Calculated properties

| Crystal | Symmetry | Case | Functional | Remark | Result | measured |
|---|---|---|---|---|---|---|
| orthorhombic Cu1 Ga2 Sc1 | Cmcm, no. 63 | - | DFT-r2SCAN | - | average DOS within approximately ±0.2 eV of the Fermi level 0.391 states/eV per atom | - |
| Ba2YPdO6 | Fm-3m | neutral Ba interstitial, 40-atom cell, from the pure elements | DFT-PBEsol | - | E_f 2.51 eV | - |
| trigonal C1 Hf1 Zr1 | P3m1, no. 156 | nitrogen atom occupying a carbon lattice site, 1 in 9 | DFT-r2SCAN | - | average DOS within approximately ±0.4 eV of the Fermi level 0.697 states/eV per atom | - |
| Cu3AsS4 | Pmn21 | B substituting for As, 1 in 4 | DFT-HSE06 | - | calculated largest energy gap near the Fermi level 1.147 eV; calculated HOMO-LUMO energy gap ΔE_HL 0.000 eV | undoped Cu3AsS4 (Pmn21): band gap = 1.24 eV |
| hexagonal Ge1 Pd1 Ti1 | P-6m2, no. 187 | neutral missing germanium atom, 36-atom cell, from the pure elements | PET-OMat-S (machine-learned potential) | - | E_f 2.33 eV | - |
| PbPo | Fm-3m | (001) surface, 13.1 Å film | DFT-HSE06 | - | conduction band minimum below the vacuum level 3.55 eV | - |
| monoclinic ordered Cd0.5Zn0.5S0.875Te0.125 | Pm, no. 6 | neutral missing cadmium atom (site 4 of 4), 32-atom cell | DFT-HSE06 | - | calculated largest energy gap near the Fermi level 1.738 eV; calculated HOMO-LUMO energy gap ΔE_HL 0.000 eV | - |
| monoclinic Co2 Ni8 Pt1 | C2/m, no. 12 | (100) facet, 12.3 Å film | EAM (force field) | - | E_surf 2.23 J/m^2 | - |
| NiAs-type SnCu | P6_3/mmc, no. 194 | aluminum atom occupying a tin lattice site, 1 in 16 | DFT-PBEsol | - | substitution energy E_sub 0.08 eV | - |
| Ag2Cu5 | I4/mmm | - | DFT-PBEsol | without LO-TO splitting | maximum zone-center phonon frequency (no LO-TO splitting) 247 1/cm | - |
| orthorhombic Co1 Pt5 | Cmmm, no. 65 | - | MACE-MPA-0 (machine-learned potential) | without LO-TO splitting | maximum zone-center phonon frequency (no LO-TO splitting) 184 1/cm | - |
| triclinic P2 Rb2 Se6 Zn1 | P-1, no. 2 | - | HISS | - | calculated largest energy gap near the Fermi level 3.139 eV; calculated HOMO-LUMO energy gap ΔE_HL 3.139 eV | - |